| Crystal | Space group | Case | Theory | Remark | Result | observed |
|---|---|---|---|---|---|---|
| CoNiO2 | R-3m | - | SevenNet-l3i5 (machine-learned potential) | doubtful: it relaxed to a cell whose proportions differ from the given one's by over 8% | mean atomic volume 9.8 Å^3/atom | - |
| Cu2FeGeS4 | I-42m | - | r²SCAN | - | magnetization M 0.50 Bohr magnetons per atom | - |
| TiNiGe2 | Pmn21 | - | GGA-PBEsol | - | mean atomic volume 14.3 Å^3/atom | - |
| LaTiPt2 | Fm-3m | - | r²SCAN | not the ground state | computed E_gap 0.00 eV | - |
| TaAl | R-3m | - | GGA-PBEsol | - | mean atomic volume 16.9 Å^3/atom | - |
| WVC2 | Pmm2 | - | PET-MAD-S 1.6 (machine-learned potential) | - | E_f -0.30 eV/atom | - |
| ZrTiI8 | C2 | -0.5% biaxial strain in the (100) plane | SevenNet-l3i5+D3(BJ) (machine-learned potential) | - | energy difference ΔE with respect to the unstrained lattice 0.192 meV/atom; average in-plane stress (tensile positive) -0.170 GPa | - |
| Co3Pt2Ni3 | Pm | +4.5% [010] uniaxial strain | SevenNet-0 (machine-learned potential) | - | mean atomic volume 12.5 Å^3/atom | - |
| WCoPtNi | Pmmm | +1.6% equibiaxial strain in (001), other strain components zero | GGA-PBEsol | - | average distance from each atom to its closest neighbor 2.603 Å; shortest W–neighbor distance in the first coordination shell 2.603 Å; longest W bond length in the first coordination shell 2.701 Å | - |
| β-SiC | - | pressure: 4 GPa | PBEsol+D3(BJ) | - | static k value 10.2 | SiC (cubic, F-43m) at ambient pressure: static permittivity = 9.72 (298 K, infrared) |
| TeSe2 | P43212 | +1% (110) biaxial strain | GGA-PBEsol | doubtful | me* 0.24 m_e | - |
| Co3Ni2Si10 | R-3m | -1.5% (11-20) biaxial strain | LDA | - | mean atomic volume 12.2 Å^3/atom | - |
| GeSe | - | sheet | WC | doubtful | me* 0.20 m_e | - |
| TaMoCSi | R3m | -0.8% (0001) biaxial strain | LDA | - | DOS near EF (about ±0.2 eV) 0.803 states/eV per atom; average Fermi velocity 3.800 10⁵ m/s | - |
| In2PSb | P-4m2 | - | HSE | - | computed E_gap 0.54 eV | - |
| InGaPSb | P3m1 | - | LDA | - | mean atomic volume 26.3 Å^3/atom | - |
| Te3Cl2 | P21/c | - | optB88-vdW | doubtful | harmonic average of the effective mass of holes over crystal directions 1.933 m_e | - |
| NbWS4 | Cm | - | PBE+D3(BJ) | - | DOS near EF (about ±0.2 eV) 0.452 states/eV per atom | - |
| rock-salt SrTe | - | - | PET-MAD-S 1.6+D3(BJ) (machine-learned potential) | - | speed of sound (longitudinal, polycrystalline) 3.718 km s⁻¹; transverse elastic wave velocity in the polycrystal 2.176 km s⁻¹; θD from the mean sound velocity 216.1 K | - |
| ScAlO3 | R3 | R3 ordering, 50% unlike pairs | rigid-ion Morse (force field) | - | energy difference ΔE with respect to the R32 arrangement having 75% dissimilar-atom pairs -17.82 meV/atom | - |
| M'-type YTaO4 | - | starting from a monoclinic Pc cell | MACE-MPA-0 (machine-learned potential) | - | E_f -3.43 eV/atom | formation enthalpy = -2067 kJ/mol (M' monoclinic, powder, 298 K, oxide melt solution calorimetry with literature oxide enthalpies) |
| KAlMo2O8 | P-3m1 | pressure: 1.5 GPa | GGA-PBEsol | - | unit cell dimension a 5.530 Å; unit-cell parameter c 6.832 Å; density ρ 3.542 g/cc; average distance from each atom to its closest neighbor 1.849 Å; shortest Mo–neighbor distance in the first coordination shell 1.728 Å; longest Mo bond length in the first coordination shell 1.775 Å | KAlMo2O8 (P-3m1) at ambient pressure: a = 5.545, c = 7.07 Å, density = 3.4 g/cm³ (X-ray density) |
| cubic ReO3 | Pm-3m | - | r2SCAN+SOC | - | average Fermi velocity 8.675 10⁵ m/s; Voigt–Reuss–Hill shear modulus 137.6 GPa; E_Hill 351.9 GPa; elastic modulus C11 674.9 GPa; elastic modulus C12 60.11 GPa; elastic modulus C44 74.86 GPa | shear modulus = 125.76 GPa (cubic, 293 K, Hill average from single-crystal elastic constants, resonance), C11 = 570 GPa (ReO3 type, single crystal, 303 K, free vibration resonance), C12 = 7 GPa (ReO3 type, single crystal, 303 K, free vibration resonance), C44 = 68 GPa (ReO3 type, single crystal, 303 K, free vibration resonance) |
| LaYO3 | P3m1 | - | CHGNet 0.3.0+D3(BJ) (machine-learned potential) | - | mean atomic volume 15.0 Å^3/atom | - |